Simulation summary

formula  space group  case  method  result  observed
MgGeN2  R3m, rhombohedral  -0.75% (0001) biaxial strain  optB88-vdW  volume per atom 12.4 Å3/atom  -
BN  F-43m, cubic  at 8 GPa  GGA-PBEsol  lattice parameter a 3.584 Å; theoretical density 3.582 g/cm3; ⟨dNN⟩ 1.552 Å; minimum distance from B to its nearest neighbors 1.552 Å; maximum distance from B to its first-shell neighbors 1.552 Å; volume change -1.982 %  BN (cubic (β), F-43m) at ambient pressure: density 3480 kg/m³; BN (zincblende, F-43m) at ambient pressure: a = 3.615 Å (298 K)
vacancy-ordered double perovskite Cs2SnCl6  Fm-3m  -  HSE06@PBE  calculated band gap Eg 3.99 eV  optical gap 4.89 eV (powder, diffuse reflectance)
cubic antiperovskite Rb3AuO  -  -  r2SCAN meta-GGA  calculated min. direct gap 0.372 eV  -
Al2PAs  P3m1, trigonal  +3.6% (0001) biaxial strain, out-of-plane dimension fixed  DFT-LDA  strain energy 32.06 meV per atom; average in-plane stress (tensile positive) 6.277 GPa  -
L12 Pt3Sc  Pm-3m  -  GGA-PBE  DOS within ~0.2 eV of EF 0.671 states/eV per atom; ⟨vF⟩ 3.932 10⁵ m/s  -
zincblende AlP  -  uniaxially strained by +2% along [001]  GGA-PBEsol  conduction-band effective mass 0.32 m0  -
MoW3  Fm-3m, cubic  -  GGA-PBEsol  bulk modulus K 316 GPa  -
rocksalt CsCl  Fm-3m, cubic  -  DFT-LDA  bulk modulus K 20 GPa  CsCl (CsCl type, Pm-3m): bulk modulus 18.09 GPa (single crystal, 298 K, adiabatic, ultrasonic pulse)
sulvanite Cu3NbTe4  P-43m, cubic  -  GGA-PBE  volume per atom 27.1 Å3/atom  -
BaHg  Pm-3m, cubic  -  rSCAN  DOS within ~0.2 eV of EF 0.714 states/eV per atom; ⟨vF⟩ 6.619 10⁵ m/s  -
ScAl2N3  P3m1, trigonal  uniaxially strained by +3% along [0001]  GGA-PBE  calculated band gap Eg 2.89 eV  -
Cd4TeSe3  Cm  -  GGA-PBEsol  mean interatomic distance between selenium and its 4 nearest neighbouring atoms 2.653 Å; mean interatomic distance between tellurium and its 4 nearest neighbouring atoms 2.772 Å  -
Cu2O  Pn-3m, cubic  -  GGA-PBEsol  lowest zone-center optical phonon frequency (negative if imaginary) 64.60 cm⁻¹  -
rhombohedral GeTe  -  +0.8% (0001) biaxial strain  SCAN  strain energy 0.991 meV per atom; average in-plane stress (tensile positive) 0.800 GPa  -
Heusler HfNi2Al  Fm-3m  on the lattice of HfNi2Ga  DFT-LDA  DOS within ~0.2 eV of EF 0.689 states/eV per atom; ⟨vF⟩ 4.017 10⁵ m/s; maximum site-projected spin moment 0.000 Bohr magnetons  -